vdW-DF3-opt2 run on trigonal iridium dioxide in P-3m1 finished: volume = 12 Å^3/atom; vs measured: IrO2 (P42/mnm): volume = 10.68 Å³/atom (diffraction)
r2SCAN run on hexagonal Ba3Sr2Zn2Ga3Pb in P-6m2 finished: volume = 30 Å^3/atom
r2SCAN run on hexagonal ZnTi3N2 in P63/mmc finished: highest zone-centre vibrational wavenumber excluding the longitudinal-optical (LO) shift = 592 cm⁻¹, frequency of the lowest-lying optical mode = 67 cm⁻¹, phonon ω_rms = 363 cm⁻¹
r2SCAN run on rhombohedral La3Ni2Ge3 in R-3m (remark: the magnetic order is undecided) finished: net magnetization = 0.0 μB/atom
a calculation of masses (PBEsol's bands fitted to HSE06's, without spin-orbit coupling) run on trigonal LiSi5S in P-3m1 finished: Nv*K* (electrons, HSE06) = 15.8, electron density-of-states effective mass (HSE06) = 2.16 mₑ, HSE06 conduction-band effective mass in the light-mass direction = 0.24 mₑ, HSE06 electron effective mass along the heaviest direction = 4.32 mₑ, min[E_CB2(k) − E_CB1(k)] for k near the CBM (HSE06) = 0.26 eV, assured electron complexity factor (HSE06) = 15.8
r2SCAN run on tetragonal SrMg3Ge in I4mm finished: D_calc = 2.98 g cm⁻³, formation energy ΔEcp relative to the most competing phases = 69 meV per atom, atomisation energy per atom = 2.48 eV atom⁻¹, N(EF) = 0.26 per eV per atom
r2SCAN run on tetragonal RhIrAl2 in P4/mmm finished: volume = 13 Å^3/atom
PBE run on trigonal RbSn(CO3)F in P3m1 finished: volume = 18 Å^3/atom
r2SCAN run on LiPd4H5 in I4/m finished: D_calc = 8.51 g cm⁻³, formation energy ΔEcp relative to the most competing phases = 24 meV per atom, atomisation energy per atom = 3.16 eV atom⁻¹, N(EF) = 0.19 per eV per atom
r2SCAN run on L21 YPd2In finished: fraction of incident solar radiation absorbed by a flat surface = 33 %, −ε′/ε″ (633 nm) = 1.46, reflectivity at 633 nm = 69 %, luminous transmittance in daylight (10 nm film) = 62 %
HSE06 run on monoclinic thorium triselenide in P21/m finished: calculated electronic band gap = 1.9 eV
r2SCAN run on tetragonal KAlSiO4 in I-4 (remark: without LO-TO splitting) finished: highest phonon wavenumber at q = 0 (without LO–TO splitting) = 1028 cm⁻¹